Calculated properties

formula  space group  case  method  remark  result  experimental value
L12 Ag3Au  Pm-3m  on the lattice of Ag3In  DFT (r2SCAN)  doubtful  D(E) averaged from about 0.2 eV below to about 0.2 eV above EF 0.298 states/eV per atom  -
rock-salt NaF  Fm-3m  pressurized to 6 GPa  PET-OMAD-S (machine-learned potential)  -  average volume per atom 11 Å^3/atom  NaF (Fm-3m) at ambient pressure: volume 12.49 Å³/atom (341 K, diffraction)
cubic BeTe  F-43m  -  HSE06@PBE  -  calculated bandgap energy 2.6 eV  band gap 2.8 eV
tetragonal In2BP2As  I-4m2  -  DFT (PBEsol)  -  ΔHf 0.1 eV/atom  -
InP  -  -  DFT (PBEsol)  -  unit-cell parameter a 5.881 Å; mass density 4.760 g/cm³; mean NN distance 2.547 Å; shortest P–X distance (X in the first shell) 2.547 Å; d_max from P to its first coordination shell 2.547 Å  a = 5.87 Å (cubic, single crystal), density 4.79 g/cm³ (300 K)
zinc-blende ZnSe  F-43m  -  GW (G0W0@PBE)  -  calculated smallest valence-to-conduction band gap at the same k-point 2.355 eV  band gap 2.8 eV (cubic)
antifluorite K2Se  -  pressurized to 1 GPa  DFT (PBEsol)  -  Poisson's ratio (Voigt–Reuss–Hill average) 0.323; speed of sound (longitudinal, polycrystalline) 3.671 km/s; transverse wave speed cT in a polycrystalline solid 1.879 km/s; Debye temperature ΘD from the average sound velocity 191.9 K  -
cubic BeWO4  F-43m  -  SevenNet-0 (machine-learned potential)  -  average volume per atom 21 Å^3/atom  -